[PBE] orthorhombic S3Sb2: cell length a = 12.222 Å, lattice parameter b = 3.872 Å, c-axis length = 11.252 Å [observed: a = 11.292, b = 3.828, c = 11.205 Å (128 K, diffraction, on the paper's own axes)]
[optB88-vdW] LuCo3 (R-3m): cell length a = 4.901 Å, c-axis length = 24.018 Å [observed: a = 4.955, c = 24.101 Å (PuNi3 type, X-ray diffraction)]
[RPBE] TlTiO(PO4) (Pna21): cell length a = 13.313 Å, lattice parameter b = 6.668 Å, c-axis length = 10.815 Å [observed: a = 12.906, b = 6.468, c = 10.519 Å (293 K, diffraction, on the paper's own axes)]
[RPBE] K2O3Si (P21/c) (remark: it relaxed far from the starting structure): cell length a = 6.435 Å, lattice parameter b = 13.703 Å, c-axis length = 16.269 Å, unit-cell angle β = 108.41 °
[AM05] siderite (FeCO3) (R-3c): cell length a = 4.679 Å, c-axis length = 14.992 Å [observed: a = 4.689, c = 15.373 Å (siderite, calcite type)]
[PBE0] CdCl2-type NiI2 (R-3m): cell length a = 3.970 Å, c-axis length = 22.304 Å [observed: a = 3.9 Å (rhombohedral layered, hexagonal setting, XRD)]
[revPBE+D3] bcc Cs: cell length a = 6.178 Å [observed: a = 6.045 Å (bcc, probably low temperature)]
[LDA] Bi2O2Se (I4/mmm): cell length a = 3.842 Å, c-axis length = 12.030 Å [observed: a = 3.88, c = 12.16 Å (tetragonal layered)]
[rVV10] perovskite KCuF3 (I4/mcm): cell length a = 5.849 Å, c-axis length = 7.952 Å [observed: a = 5.855, c = 7.846 Å (tetragonal perovskite, 295 K)]
[r²SCANh] GeK4P4S12 (C2/c): cell length a = 12.318 Å, lattice parameter b = 7.946 Å, c-axis length = 23.382 Å, unit-cell angle β = 100.59 °
[HSE06] xenotime O4PY (I41/amd): cell length a = 6.910 Å, c-axis length = 6.006 Å [observed: a = 6.885, c = 5.982 Å]
[HSEsol] cubic BN: cell length a = 3.584 Å [observed: a = 3.615 Å (zinc blende, high-pressure form)]
[PBEsol] CoNb2O6 (Pbcn): cell length a = 14.042 Å, lattice parameter b = 5.675 Å, c-axis length = 4.985 Å [observed: a = 14.148, b = 5.712, c = 5.045 Å (diffraction, on the paper's own axes)]
[BEEF-vdW] RhGa3 (P42/mnm): cell length a = 6.605 Å, c-axis length = 6.735 Å [observed: a = 6.481, c = 6.527 Å (powder XRD)]
[rev-vdW-DF2] GeNa2S4Sr (R3c): cell length a = 23.559 Å, c-axis length = 6.941 Å [observed: a = 23.543, c = 6.946 Å (296 K, diffraction)]
[r2SCAN] orthorhombic BeN2Si (Pna21): cell length a = 4.971 Å, lattice parameter b = 5.741 Å, c-axis length = 4.673 Å [observed: a = 2.869, c = 4.668 Å (mean value; basic cell, superstructure ignored, on the paper's own axes)]
[r2SCAN] pyrite FeS2 (Pa-3): cell length a = 5.403 Å [observed: a = 5.407 Å (pyrite, 299 K)]
[r2SCAN] rock-salt CaS (Fm-3m): cell length a = 5.696 Å [observed: a = 5.69 Å (powder, X-ray diffraction)]
[HSEsol] CsB3O5 (P212121): cell length a = 5.847 Å, lattice parameter b = 8.375 Å, c-axis length = 9.868 Å [observed: a = 6.213, b = 8.521, c = 9.17 Å (diffraction, on the paper's own axes)]
[PBE] fluorite-type CoSi2 (Fm-3m): cell length a = 5.360 Å [observed: a = 5.365 Å (cubic)]
[PBE0] orthorhombic B3Ni4: cell length a = 11.843 Å, lattice parameter b = 2.960 Å, c-axis length = 6.497 Å [observed: a = 11.954, b = 2.982, c = 6.568 Å (diffraction, on the paper's own axes)]
[optB86b-vdW] hcp Ti: cell length a = 2.911 Å, c-axis length = 4.608 Å [observed: a = 2.95, c = 4.683 Å (α, hcp)]
[PBE0] kesterite Cu2GeS4Zn: cell length a = 5.352 Å, c-axis length = 10.548 Å [observed: a = 5.342, c = 10.51 Å (X-ray diffraction)]
[rVV10] Nd2Zr2O7 (Fd-3m): cell length a = 10.805 Å [observed: a = 10.66 Å (pyrochlore, single crystal, 6 K, neutron diffraction)]
[r²SCAN+rVV10] Br2LaS2Sb (P21/c): cell length a = 8.796 Å, lattice parameter b = 9.226 Å, c-axis length = 17.235 Å, unit-cell angle β = 104.43 °
[r²SCAN-L] monoclinic Ga2S3 (Cc): cell length a = 11.249 Å, lattice parameter b = 6.457 Å, c-axis length = 7.066 Å, unit-cell angle β = 121.09 ° [observed: a = 11.121, b = 6.409, c = 7.012 Å (powder, synchrotron X-ray diffraction, on the paper's own axes)]
[vdW-DF3-opt2] alpha-CdO4S: cell length a = 6.569 Å, lattice parameter b = 4.708 Å, c-axis length = 4.751 Å [observed: a = 6.558, b = 4.698, c = 4.719 Å (diffraction, on the paper's own axes)]
[LDA] LiZnPO4 (Cc): cell length a = 17.015 Å, lattice parameter b = 9.587 Å, c-axis length = 16.834 Å, unit-cell angle β = 111.18 °
[r²SCANh] CaC2-type C2Sr: cell length a = 4.099 Å, c-axis length = 6.800 Å [observed: a = 4.11, c = 6.68 Å (tetragonal)]
[PBE0] S11Ta2Tl4 (P-1): cell length a = 8.230 Å, lattice parameter b = 9.189 Å, c-axis length = 13.364 Å, α = 72.06 °, unit-cell angle β = 88.87 °, γ = 84.41 °
[r²SCAN+rVV10] hauerite (MnS2): cell length a = 6.024 Å [observed: a = 6.109 Å (cubic)]
[r²SCAN0] TaNi3 (P21/m): cell length a = 4.404 Å, lattice parameter b = 5.226 Å, c-axis length = 8.574 Å, unit-cell angle β = 99.37 ° [observed: a = 4.532, b = 5.125, c = 8.632 Å (quoted cell, on the paper's own axes)]